First-principles data

According to r2SCAN meta-GGA, AgInPt$_{2}$ (Cmmm) has a per-atom electron population of the occupied In(5p) states of 2.2 and an occupied In 5p band centre relative to E$_{F}$ of -4.51 eV.

At the r2SCAN+rVV10 level, Ga$_{7}$Te$_{10}$ (R32) shows a m$_{e}$* in the ab plane of 1.8 mₑ and an electron effective mass along the c axis of 0.58 mₑ.

At the r2SCAN meta-GGA level, GePd$_{4}$Sb$_{3}$Sr$_{2}$ (P$\bar{4}$m2) shows a per-atom electron population of the occupied Pd(4d) states of 9.4, an occupied Pd 4d band centre relative to E$_{F}$ of -3.32 eV, a per-atom electron population of the occupied Ge(4s) states of 1.7, an occupied Ge 4s band centre relative to E$_{F}$ of -8.11 eV, a per-atom electron population of the occupied Ge(4p) states of 2.9 and an occupied Ge 4p band centre relative to E$_{F}$ of -2.94 eV.

At the r2SCAN+rVV10 level, Fr2KGaCl6 (Fm-3m) shows an E$_{f}$ of -2.00 eV atom⁻¹.

At the r2SCAN+rVV10 level, C$_{13}$H$_{12}$Br$_{2}$N$_{4}$OZn (P$\bar{1}$) shows a per-atom electron population of the occupied Zn(3d) states of 10, a band center ε_3d − E$_{VBM}$ of occupied Zn states of -5.11 eV, a per-atom electron population of the occupied C(2p) states of 2.6, a band center ε_2p − E$_{VBM}$ of occupied C states of -5.39 eV, a per-atom electron population of the occupied O(2p) states of 4.7 and a band center ε_2p − E$_{VBM}$ of occupied O states of -3.45 eV.

According to r2SCAN+U+rVV10, Br$_{6}$K$_{2}$TiTl (P$\bar{1}$) has a saturation magnetization of 0.034 T.

At the r2SCAN+U level, I$_{6}$KTl$_{2}$U (R3) shows a U-projected spin moment magnitude from a calculation with spin-orbit coupling of 2.76 μ_B and a total spin moment M$_{spin}$ with spin–orbit coupling (SOC) of 2.90 μB per formula unit.

According to r2SCAN meta-GGA, ScInSn (Cmcm) has a bare Drude plasma energy of 4.79 eV, a lowest of the three principal unscreened plasma energies of 4.09 eV, a position of the lowest plasmon resonance of 13.40 eV, a plasmonic quality factor −ε$_{1}$/ε$_{2}$ at 633 nm of 0.14, a solar-weighted absorptance of an optically thick sample of 37 % and a daylight transmittance of a 10 nm film of 20 %.

At the r2SCAN meta-GGA level, Au$_{3}$ScZr$_{2}$ (Cmmm) shows a ħω_p of 2.83 eV, a root-mean-square Fermi velocity of 3.13 ×10⁵ m/s, an electrical resistivity times electron MFP of 20.9 ×10⁻¹⁶ Ω m², a lowest Drude plasma frequency of 2.30 eV, a largest principal plasma frequency of 3.12 eV and a resistivity–mean free path product along the best axis of 17.3 ×10⁻¹⁶ Ω m².

According to r2SCAN meta-GGA, Y2Ir5Ga4 (Fmmm) has a D(E$_{F}$) of 0.50 per eV per atom.

At the r2SCAN+U level, F$_{14}$K$_{5}$Ti$_{3}$ (P4/mnc) shows a separation of the two highest valence bands in the VBM spin channel of 0.00 eV.

According to r2SCAN meta-GGA, In$_{3}$Mg$_{3}$PdRh$_{2}$ (P$\bar{6}$2m) has an imaginary part of the interband dielectric function at 3 eV of 14 and an imaginary part of the interband dielectric function at 5 eV of 6.7.

According to r2SCAN+rVV10, H$_{10}$N$_{6}$P$_{2}$S (P2$_{1}$/c) has a closest N–H contact distance of 1.01 Å, a closest P–N contact distance of 1.59 Å and a closest P–S contact distance of 2.01 Å.

At the r2SCAN meta-GGA level, CaCoRuSi2 (I-4m2) shows an E$_{f}$ of -0.66 eV atom⁻¹.

According to r2SCAN+rVV10, Ba4Co2S4I5 (I4/m) has an electron effective mass along the c axis of 4.2 mₑ.

According to r2SCAN+U, BaM (BaFe$_{12}$O$_{19}$) (P6$_{3}$/mmc) has a distance to the convex hull of 0.0 meV per atom and a density of 5.26 g/cm³. In experiments on BaFe12O19 (P63/mmc), the density is 5.3 g/cm³ (magnetoplumbite, 298 K, theoretical (X-ray) density).

At the r2SCAN meta-GGA level, elemental manganese (Mn) (Im$\bar{3}$m) shows a mean atomic volume of 14.9 Å3/atom. Experimentally, Mn (I-43m) has a volume of 12.21 Å³/atom (298 K, diffraction).

According to r2SCAN meta-GGA, Zr2Rh5Ir (Pbam) has an imaginary part of the interband dielectric function at 3 eV of 22 and an imaginary part of the interband dielectric function at 5 eV of 11.

At the r2SCAN meta-GGA level, GaIn$_{5}$S$_{6}$ (P2$_{1}$/m) shows a mean Bader charge on indium atoms of 1.06 e, a mean Bader charge on gallium atoms of 0.66 e and a mean Bader charge on sulfur atoms of -0.99 e.

According to r2SCAN meta-GGA, Ag$_{2}$CaS$_{4}$Ti (I$\bar{4}$2m) has an electron effective mass of 1.10 mₑ.

According to r2SCAN meta-GGA, As$_{3}$Si$_{3}$Ti$_{10}$ (P$\bar{6}$2m) has a G-modulus of 73.7 GPa, an elastic modulus (E) of 188 GPa, a Poisson ratio (ν) of 0.28, a density of 5.26 g/cm³, a bulk modulus under hydrostatic loading of 142 GPa and an A$_{U}$ of 0.40.

According to r2SCAN meta-GGA, Y2Ag3Ga (Pmm2) has a per-atom electron population of the occupied Ga(4p) states of 2.6 and an occupied Ga 4p band centre relative to E$_{F}$ of -2.16 eV.

According to r2SCAN meta-GGA, Ba2RuCuGa6 (R-3m) has a mean Bader charge on barium atoms of 1.20 e, a mean Bader charge on ruthenium atoms of -0.91 e, a mean Bader charge on copper atoms of -0.50 e and a mean Bader charge on gallium atoms of -0.17 e.

At the r2SCAN meta-GGA level, Y3Ga5TiO14 (P321) shows a V$_{zz}$(Y) of -8.33 ×10²¹ V/m², a η$_{Q}$(Y) of 0.65, a V$_{zz}$(Ti) of -3.45 ×10²¹ V/m², a η$_{Q}$(Ti) of 0.00, a Ti quadrupolar coupling constant C$_{Q}$ (absolute value) of 20.6 MHz and a highest Ti NQR frequency of 4.42 MHz.

At the r2SCAN meta-GGA level, CoNiSc$_{2}$ (P4/mmm) shows a (ρλ)_max (worst transport axis) of 13.8 ×10⁻¹⁶ Ω m² and a spin polarization P of the electric current of 47 %.

According to r2SCAN meta-GGA, KNiNp$_{2}$S$_{4}$ (Cmcm) has a closest Ni–S contact distance of 2.27 Å, a closest Np–S contact distance of 2.70 Å and a closest K–S contact distance of 3.17 Å.

At the r2SCAN meta-GGA level, MnFeN2 (I-42d) shows a theoretical energy band gap of 0.00 eV.

At the r2SCAN meta-GGA level, uklonskovite (NaMg(SO$_{4}$)F·2H$_{2}$O) shows a C$_{44}$ of 24.0 GPa, a C$_{55}$ of 23.6 GPa, a C$_{66}$ of 29.5 GPa, a C$_{15}$ of -11.7 GPa, a C$_{25}$ of -9.2 GPa and a C$_{35}$ of -10.0 GPa.

According to r2SCAN meta-GGA, Ge$_{2}$NpO$_{8}$Rb$_{3}$ (C2/m) has a closest Ge–O contact distance of 1.70 Å, a closest Np–O contact distance of 2.08 Å and a closest Rb–O contact distance of 2.73 Å.

According to r2SCAN meta-GGA, BeSe$_{4}$Zn$_{3}$ (P$\bar{4}$3m) has a G-modulus of 34.8 GPa, an elastic modulus (E) of 89.2 GPa, a Poisson ratio (ν) of 0.28, a density of 5.09 g/cm³, a bulk modulus under hydrostatic loading of 68.4 GPa and an A$_{U}$ of 0.63.

According to HSE06 hybrid DFT, Na$_{2}$O$_{21}$P$_{6}$Ta$_{2}$ (P6$_{3}$/m) has a theoretical smallest direct gap of 5.22 eV, a theoretical E$_{g}$^SOC of 5.17 eV and a theoretical lowest direct energy gap with spin–orbit effects of 5.17 eV.

According to r2SCAN meta-GGA, InPt$_{5}$Sc$_{6}$ (Cmmm) has a D(E$_{F}$) of 0.56 per eV per atom.